First-principles data

## Si2CO6 in C2, at 10 GPa
HSE06@PBE results
calculated band gap: 8.8 eV

## Bi2FeLaO6 in R3, no. 146
GGA-PBEsol results
volume: 15 Å³ per atom

## ZrSi3O8 in P-4m2, at 6 GPa
rigid-ion Morse (force field) results
volume: 19 Å³ per atom

## WMo3O12 in Pm
r2SCAN+rVV10 results
effective mass of electrons: 0.95 m_e

## Co5CuRu in P-6m2, no. 187
GGA-PBE results
a-axis length: 2.556 angstrom
unit-cell parameter c: 28.54 angstrom
D_calc: 9.449 g/cc
mean NN distance: 2.487 angstrom

## AlNi6Ru in P4/mmm, no. 123
MACE-MPA-0 (machine-learned potential) results
E_f: -0.2 eV per atom

## C (carbon), 2D sheet, in-plane uniaxial ε = +2%, ⊥ shortest lattice translation, other dimensions kept constant
non-SCC DFTB+LJ (tight binding) results
remark: doubtful: the k-mesh, or the interpolation on it, may be too coarse
strain energy per atom: 12.64 meV per atom
uniaxial stress (tension positive): 7.779 N/m

## Cd5HgS3Se3 in Cm, no. 8, +2% biaxial strain parallel to (001)
Stillinger-Weber (force field) results
volume: 27 Å³ per atom

## YAlN2 in P4/mmm, on the lattice of ScAlN2
PET-MAD-S 1.6+D3(BJ) (machine-learned potential) results
lowest Γ-point phonon frequency excluding acoustic modes (imaginary reported as negative): -311.4 cm-1

## rock salt zirconium(III) nitride in Fm-3m, no. 225, under 10 GPa
SCAN results
volume: 12 Å³ per atom
measured: ZrN (Fm-3m) at ambient pressure: volume = 11.99 Å³/atom (diffraction)

## BiPtSb in R3, no. 146, -0.5% biaxial strain parallel to (0001)
r2SCAN meta-GGA results
calculated band gap: 0.0 eV

## anatase (titanium(IV) oxide), +1.5% biaxial strain parallel to (001)
GGA-PBE results
lowest Γ-point phonon frequency excluding acoustic modes (imaginary reported as negative): 64.87 cm-1
average electronic part of the relative permittivity: 6.710
n_avg (long-wavelength limit, mean over directions): 2.590
extraordinary minus ordinary refractive index: -0.087
measured: unstrained TiO2 (anatase, I41/amd): electronic permittivity = 6.25 (single crystal, from square of refractive index), refractive index = 2.5 (visible light, approximate average value), size of the birefringence = 0.073 (at 589 nm)

## Pd4GeSi in P-6m2
GGA-PBE results
E_f: -0.4 eV per atom

## HfSi4Ta in F222, no. 22
optB86b-vdW results
near-Fermi-level density of states (DOS, window half-width ≈ 0.2 eV): 0.229 states/eV per atom

## HfSi4Ta2Ti in R3m, no. 160
MACE-MPA-0 (machine-learned potential) results
E_f: -0.3 eV per atom

## CoNiRuSi6 in P3m1, no. 156, +1% biaxial strain parallel to (10-10)
GGA-PBEsol results
near-Fermi-level density of states (DOS, window half-width ≈ 0.2 eV): 0.376 states/eV per atom
strain energy per atom: 1.596 meV per atom
mean in-plane stress (negative in compression): 1.988 GPa

## LuTaO4 (lutetium orthotantalate) in P-4m2, no. 115, under 10 GPa
PET-OMAD-S (machine-learned potential) results
volume: 10 Å³ per atom
measured: LuTaO4 (P2/c) at ambient pressure: volume = 11.92 Å³/atom (diffraction)

## NaCl-type caesium iodide, +1.5% biaxial strain parallel to (001)
GGA-PBE results
orientationally averaged effective hole mass (harmonic average): 1.234 m_e

## L10 NiFe in P4/mmm
GGA-PBEsol results
near-Fermi-level density of states (DOS, window half-width ≈ 0.2 eV): 0.636 states/eV per atom
mean Fermi velocity ⟨vF⟩: 4.565 10⁵ m/s
degree of spin polarisation around EF: -31.77 %
maximum local spin moment: 2.534 Bohr magnetons
measured: NiFe (alloy, Fm-3m): ordered moment = 2.6 μB (for Fe, neutron diffuse scattering)

## GeO8Si3 in Pmmm, no. 47
vdW-DF-cx results
orientationally averaged effective hole mass (harmonic average): 1.242 m_e

## GdInPb in P6_3/mmc, no. 194
GGA-PBE results
E_f: -0.3 eV per atom

## cubic BaTiO3 in Pm-3m
SCAN results
calculated smallest valence-to-conduction band gap at the same k-point: 2.283 eV
measured: band gap = 3.41 eV (thermal gap from high-temperature equilibrium conductivity (above 600 C), conductivity minimum vs PO2)

## Al2Bi3In in P3m1, no. 156
GGA-PBEsol results
E_f: 0.1 eV per atom

## ZrSiO4 (zirconium(IV) silicate) in P-3m1, no. 164
WC results
volume: 23 Å³ per atom
measured: ZrSiO4 (I41/amd): volume = 10.91 Å³/atom (diffraction)

## Ga5Mg in P-6m2, no. 187
DFT-LDA results
E_f: 0.0 eV per atom

## Mn3Fe3Ga2 in C2/m
GGA-PBEsol results
a-axis length: 7.862 angstrom
cell parameter along the b axis: 3.629 angstrom
unit-cell parameter c: 7.381 angstrom
D_calc: 8.445 g/cc
mean NN distance: 2.501 angstrom
β angle of the conventional unit cell: 118.2 degrees

## ZrNbSi4 in F222
PET-OMat-S (machine-learned potential) results
remark: without LO-TO splitting
ω_max(Γ): 392 cm-1

## Au2HgSi in P-6m2, no. 187, under 0.5 GPa
DFT-LDA results
near-Fermi-level density of states (DOS, window half-width ≈ 0.4 eV): 0.313 states/eV per atom

## Ge2Si2TaW in Amm2, no. 38
PET-OMat-S (machine-learned potential) results
remark: without LO-TO splitting
ω_max(Γ): 326 cm-1

## Al3Ir in P-6m2, no. 187
WC results
near-Fermi-level density of states (DOS, window half-width ≈ 0.2 eV): 0.400 states/eV per atom

## LiCa2LaTi4O12 in I4/mmm
DFT-LDA results
E_f: -3.5 eV per atom

## Mn (elemental manganese) in Fm-3m, no. 225
PET-OMAD-S (machine-learned potential) results
Voigt–Reuss–Hill shear modulus: 79.55 GPa
E_VRH: 217.8 GPa
C11: 319.1 GPa
C12: 256.5 GPa
C44: 145.7 GPa
measured: Mn (I-43m): shear modulus = 76.49 GPa, Young's modulus = 200 GPa (293 K)